Simulation summary

* Hf₅ZrN₆ in #10, +0.5% uniaxial deformation along [010]: PBEsol atomic volume 11.4 Å³ per atom
* IrCo₂ in #164, +2.4% uniaxial deformation along [0001]: LDA (remark: not the ground state) atomic volume 11.7 Å³ per atom
* PbSiGe in #8: SevenNet-0 (machine-learned potential) (remark: doubtful: it relaxed to a cell whose proportions differ from the given one's by over 8%) atomic volume 28.9 Å³ per atom
* Hf₂ZrNbO₈ in #38, -0.5% (010) biaxial strain: PET-OMAD-S (machine-learned potential) atomic volume 10.7 Å³ per atom
* Ge₅Si₉ in #160, -1% (10-10) biaxial strain: PET-MAD-S 1.6 (machine-learned potential) atomic volume 20.7 Å³ per atom
* rutile RuO₂, -2.4% (001) biaxial strain: PBEsol atomic volume 10.0 Å³ per atom; vs experimental value: unstrained RuO2 (P42/mnm): volume 10.46 Å³/atom (diffraction)
* ordered Cd₀.₅Hg₀.₂₅Zn₀.₂₅S in #156, +0.8% (0001) biaxial strain: PBE atomic volume 24.9 Å³ per atom
* ordered Ta₀.₅Nb₀.₅C in #174, -0.8% (0001) biaxial strain: CHGNet 0.3.0 (machine-learned potential) atomic volume 12.2 Å³ per atom
* Ti2WRu3 in Cmmm, -1% uniaxial strain along [100]: PBE atomic volume 14.7 Å³ per atom
* PbMg₃S₂Se₂ in #65: AM05 atomic volume 21.7 Å³ per atom
* ordered Sn₀.₂₅Si₀.₇₅C in #38, +4.5% uniaxial deformation along [001]: PBE atomic volume 12.1 Å³ per atom
* Rb₃CrBr₆ in #139: PBEsol atomic volume 38.9 Å³ per atom